{"formula": "ordered W0.5Mo0.5SSe", "sg": "Cm, #8", "case": "under biaxial strain of -0.75% in the (100) plane", "observed": "W0.5Mo0.5SSe (alloy, P63/mmc): optical gap = 1.74 eV (nanostructure, UV-Vis absorbance)", "xc": "GFN1-xTB (tight binding)", "remark": "doubtful: it relaxed to a cell whose proportions differ from the given one's by over 8%", "calculated direct gap E_g,dir [eV]": 1.505}
{"formula": "wurtzite copper monochloride", "observed": "CuCl (F-43m): band gap = 3.4 eV", "xc": "PBE0", "calculated direct gap E_g,dir [eV]": 2.501}
{"formula": "zinc-blende SiGe", "sg": "F-43m", "case": "+1.2% biaxial strain in the (110) plane", "xc": "SCAN", "calculated direct gap E_g,dir [eV]": 1.759}
{"formula": "SiC7", "sg": "P-43m", "case": "+2% biaxial strain in the (001) plane, other dimensions held", "xc": "HSE06@PBE", "calculated direct gap E_g,dir [eV]": 3.630}